DFT results

SevenNet-l3i5 (machine-learned potential) gives Cd2Zn3O5 in R3m a ΔH_f of -1.22 eV per atom. PBE gives CdMg3N in No. 221 a ΔH_f of -0.34 eV per atom. MACE-MPA-0 (machine-learned potential) predicts that ScSbSe3 in No. 71 (remark: doubtful: it relaxed to a cell whose proportions differ from the given one's by over 8%) has a ΔH_f of -0.69 eV per atom. SevenNet-l3i5 (machine-learned potential) gives ordered Ta0.5Nb1.5AsBi in No. 25 (remark: doubtful: it relaxed to a cell whose proportions differ from the given one's by over 8%) a ΔH_f of -0.12 eV per atom. r2SCAN gives CdHg5Te6 in P1 a ΔH_f of -0.21 eV per atom. AM05 predicts that MoAg in Cmmm has a ΔH_f of 0.49 eV per atom. SCAN predicts that AlGa3TlN5 in No. 160 (remark: doubtful: it includes the strain energy of another functional's geometry) has a ΔH_f of -0.43 eV per atom. PBE gives Ta2LaAgO7 in No. 123 (remark: doubtful: it includes the strain energy of another functional's geometry) a ΔH_f of -2.62 eV per atom. LDA gives MgCa in No. 221 a ΔH_f of -0.14 eV per atom. PBE+D3(BJ) predicts that InB7P8 in No. 187 has a ΔH_f of 0.27 eV per atom. PBE+D3(BJ) predicts that AuLiSe in No. 194 (remark: doubtful: it relaxed to a cell whose proportions differ from the given one's by over 8%) has a ΔH_f of -0.43 eV per atom. PBEsol predicts that Al5NP2As2 in R3m has a ΔH_f of -0.46 eV per atom. PBE gives Au5Pd3Sn8 in P-3m1 a ΔH_f of -0.24 eV per atom. PBE gives MnNi in No. 166 (remark: doubtful) a ΔH_f of 0.11 eV per atom. MACE-MPA-0 (machine-learned potential) predicts that ordered ZrGe0.5Si0.5O4 in No. 35 has a ΔH_f of -2.76 eV per atom. MACE-MPA-0+D3(BJ) (machine-learned potential) gives ordered Ba0.5Ca0.5TiO3 in No. 25 a ΔH_f of -3.32 eV per atom. LAK gives La2MgGe2 in No. 127 (remark: doubtful: it includes the strain energy of another functional's geometry) a ΔH_f of -0.77 eV per atom. PBE gives AgPt in No. 194 (remark: doubtful: it includes the strain energy of another functional's geometry) a ΔH_f of -0.02 eV per atom. r2SCAN predicts that ordered Sn0.875Ge0.125O in No. 8 (remark: doubtful: it includes the strain energy of another functional's geometry) has a ΔH_f of -1.21 eV per atom. PBEsol predicts that GaAg2YH8 in No. 82 has a ΔH_f of 0.02 eV per atom. PBE gives zinc blende gallium(III) phosphide a ΔH_f of -0.45 eV per atom. In experiments on it, the formation enthalpy is -100 kJ/mol (298 K, thermochemical tables). MACE-MPA-0 (machine-learned potential) gives Fe3Co6InAl2 in Immm a ΔH_f of -0.20 eV per atom. RPBE gives B1 magnesia a ΔH_f of -2.69 eV per atom. Measurements on it find a formation enthalpy of -3.118 eV/atom (298 K, Kubaschewski thermochemical tables). PBEsol gives Ni3Co4W in No. 115 a ΔH_f of -0.01 eV per atom. vdW-DF-C09 predicts that WS3 in Pm-3m (remark: doubtful: it includes the strain energy of another functional's geometry) has a ΔH_f of -0.23 eV per atom. PBEsol gives Te3MoO12 in No. 123 a ΔH_f of -1.08 eV per atom. SevenNet-l3i5 (machine-learned potential) predicts that CdThSe3 in No. 63 has a ΔH_f of -1.24 eV per atom. RPBE gives ordered Hf0.25Zr0.5Ti0.25O2 in No. 10 (remark: doubtful: it includes the strain energy of another functional's geometry) a ΔH_f of -3.15 eV per atom. LDA gives ordered HgTe0.5S0.5 in No. 69 (remark: doubtful: it includes the strain energy of another functional's geometry) a ΔH_f of 0.09 eV per atom. PBE+D3(BJ) gives Ca2PbSnF8 in P4mm a ΔH_f of -3.02 eV per atom. PBEsol gives SnCo3Nb3GeSi2 in No. 6 a ΔH_f of -0.34 eV per atom. vdW-DF-C09 gives Ge5HfN8 in Pm a ΔH_f of -0.49 eV per atom.